Calculations on copper beryllium gallium telluride (CuBeGaTe<sub>3</sub>) (Cm) with DFT (r2SCAN) yield a compression modulus of 56 GPa.

With HSE06, as a correction to r2SCAN+rVV10, we obtain for the Se<sub>3</sub>Si<sub>4</sub>Te (001) surface (Pmn2<sub>1</sub>) a HSE06 depth of the valence band maximum below the vacuum level of 4.46 eV and an EA (HSE06) of 4.11 eV.

With r2SCAN+rVV10, we obtain for BiTe (P-3m1) a modulus of rigidity (G) of 19 GPa and an E of 48 GPa.

With r2SCAN+rVV10, we obtain for a neutral S vacancy in Ba2Zr3S8 (C2/m) a total magnetic moment difference (cell with one vacancy minus perfect cell) of 0.00 Bohr magnetons.

Experimentally, GaAl3O6 (alloy, R-3c) has a band gap of 7.88 eV (film, XPS energy-loss onset). Calculations on GaAl3O6 (R-3) with hybrid DFT (HSE06) yield a computed direct band gap of 6.94 eV and a computed E<sub>g</sub>^SOC of 6.89 eV.

Calculations on α-quartz-type gallium(III) arsenate with DD-r2SCANH with spin-orbit coupling yield a computed band gap E<sub>g</sub> of 7.5 eV.

Calculations on YRh<sub>3</sub> intermetallic (P6<sub>3</sub>/mmc) with DFT (r2SCAN) yield a magnetization M of 0.0 Bohr magnetons per atom.

With DFT (r2SCAN), we obtain for CsCuO (Cmcm) a compression modulus of 23 GPa.

With DFT (r2SCAN), we obtain for the (010) face of Fe<sub>2</sub>Al intermetallic (C2/m) a surface formation energy of 2.0 J/m².

With hybrid DFT (HSE06), we obtain for CsClF2 (R-3m) a computed band gap E<sub>g</sub> of 5.4 eV.

With DFT (r2SCAN), we obtain for hafnium zirconium oxide (Hf<sub>15</sub>ZrO<sub>32</sub>) (P1) a calculated density of 9.83 g/cm3, an E<sub>compound</sub> − E<sub>competing</sub> phases of 0 meV atom⁻¹ and an E<sub>coh</sub> of 7.80 eV atom⁻¹.

With DFT (r2SCAN), we obtain for mercury cadmium telluride (HgCd<sub>4</sub>Te<sub>5</sub>) (I-4) a ΔE<sub>f</sub> of -0.5 eV atom⁻¹.

With DFT (r2SCAN), we obtain for copper indium oxide (Cu<sub>6</sub>InO<sub>8</sub>) (Fm-3m) an average volume per atom of 13 Å³/atom.

With DFT (r2SCAN), we obtain for NiAs-type nickel monotelluride (P6<sub>3</sub>/mmc) a modulus of rigidity (G) of 34 GPa and an E of 85 GPa.

Calculations on the (100) face of Fe<sub>3</sub>Co<sub>4</sub>Ga intermetallic (P4/mmm) with DFT (r2SCAN) yield a surface formation energy of 2.5 J/m².

With DFT (r2SCAN), we obtain for vanadium aluminum germanide (V<sub>2</sub>Al<sub>5</sub>Ge<sub>5</sub>) (Cmcm) a calculated density of 5.07 g/cm3, an E<sub>compound</sub> − E<sub>competing</sub> phases of 60 meV atom⁻¹, an E<sub>coh</sub> of 4.04 eV atom⁻¹ and a N(E<sub>F</sub>) of 0.29 per eV per atom.